Computed values

| crystal | space group | case | functional | computed band gap [eV] | observed |
|---|---|---|---|---|---|
| BiAlO3 | P21/m | - | WC | 2.63 | - |
| titanium monoselenide | P63/mmc | in the TiPo lattice | HSE06 | 0.00 | - |
| silver gallium selenide | P42/m | in the AgAlSe2 lattice | HSE06 | 3.36 | unstrained AgGaSe2 (chalcopyrite, I-42d): band gap 1.8 eV (298 K, direct) |
| Sb2S2Se | R-3m | - | HLE17 | 0.91 | Sb2S2Se (alloy, Pnma): band gap 1.42 eV (film, optical transmission) |
| C4H4O2 | P21 | biaxial ε_∥ = +1%, (001) plane | DD-RSH-CAM | 7.53 | - |
| MoSe2 | P-6m2 | at 4 GPa | HSE06+D3 | 1.19 | MoSe2 (P63/mmc) at ambient pressure: band gap 1.09 eV (indirect, bulk) |
| luzonite Cu3AsS4 | - | 3 GPa | HSE06 | 0.86 | Cu3AsS4 (I-42m) at ambient pressure: band gap 1.2 eV |
| La4GeAsSe2 | P2/m | - | HSE06 | 0.00 | - |
| calcium squarate | I41/amd | - | SCAN | 4.35 | - |
| In2Al2PAs3 | Cmmm | 8 GPa | PBEsol | 0.00 | - |
| C2ZnN2 | I-42d | at 12 GPa | sX-LDA | 6.03 | - |
| PbCd4S3Se2 | C2/m | - | HSE06 | 1.02 | - |
| L12 triiron aluminide | Pm-3m | - | WC | 0.00 | Fe3Al (Fm-3m): band gap 0 eV (metallic, no gap) |
| Sn5C4O | Immm | - | HSE06 | 0.00 | - |
| V5Ru3 | P4/mmm | biaxial ε_∥ = +1.5%, (001) plane | rVV10 | 0.00 | - |
| Zr3S3Se2Te | Cm | - | GFN1-xTB (tight binding) | 0.21 | - |